Heusler Co₂FeGe (Fm3̄m), +1.2% uniaxial strain parallel to [110] / DFT-HSE06 / net spin moment 1.50 μB/atom; vs measured: unstrained Co2FeGe (full-Heusler, Fm-3m): saturation moment per atom = 1.385 μB
tetragonal Ni₂FeMgC (P4/mmm), -1% uniaxial strain parallel to [100] / MS-PBEl / net spin moment 0.36 μB/atom
rhombohedral CrYF₆ (R3̄) / HLE17 / net spin moment 0.38 μB/atom
MnFeIr6Al4 (C2/m) / HISS / net spin moment 0.75 μB/atom
tetragonal Ni₂PtCoFe₂ (P4mm), -2.4% biaxial strain parallel to (110) / DFT-r2SCAN / net spin moment 1.60 μB/atom
cubic Ni₇Ge (Fm3̄m), +3.6% biaxial strain parallel to (001) / WC / net spin moment 0.30 μB/atom
monoclinic CuCl₃ (C2/m) / PBEsol+SOC / net spin moment 0.00 μB/atom
rhombohedral NiCoLa₂O₆ (R3̄) / DFT-HSE06 / net spin moment 0.30 μB/atom